DFT results

Experiment gives Cu2ZnSiS4 (Pmn21) at ambient pressure a volume of 18.26 Å³/atom (296 K, diffraction). According to SevenNet-l3i5 (machine-learned potential), wurtzite-stannite Cu2ZnSiS4 (at 2.5 GPa) has a volume of 17.8 Å^3/atom.
According to PET-MAD-S 1.6 (machine-learned potential), La3ZnCd2 in P4/mmm, tetragonal has a volume of 28.7 Å^3/atom.
According to DFT-HSE06, Ti4CuAl3 in P3m1 has a volume of 16.2 Å^3/atom.
According to DFT-HSE06, Pd8CuAu in Cmmm, orthorhombic has a volume of 15.0 Å^3/atom.
At the TM level, LiHfRhSi in F-43m, cubic shows a volume of 14.1 Å^3/atom.
At the DFT-r2SCAN level, SrNiSnGe2 in I4mm, tetragonal shows a volume of 20.9 Å^3/atom.
At the DFT-PBEsol level, Ta2TiMoP4 in P3m1, trigonal shows a volume of 15.0 Å^3/atom.
According to vdW-DF2, Zr3CuZn2 in P4mm, tetragonal has a volume of 19.7 Å^3/atom.
At the DFT-PBEsol level, Sc4InN5 in Immm, orthorhombic shows a volume of 11.4 Å^3/atom.
At the rev-vdW-DF2 level, Ag2AuIn in P4/mmm, tetragonal shows a volume of 18.4 Å^3/atom.
At the DFT-HSE06 level, SrCo3Al2 in P6/mmm, hexagonal (remark: doubtful) shows a volume of 17.8 Å^3/atom.
At the DFT-PBEsol level, Ga2Al2As3Sb in Cmm2, orthorhombic shows a volume of 24.3 Å^3/atom.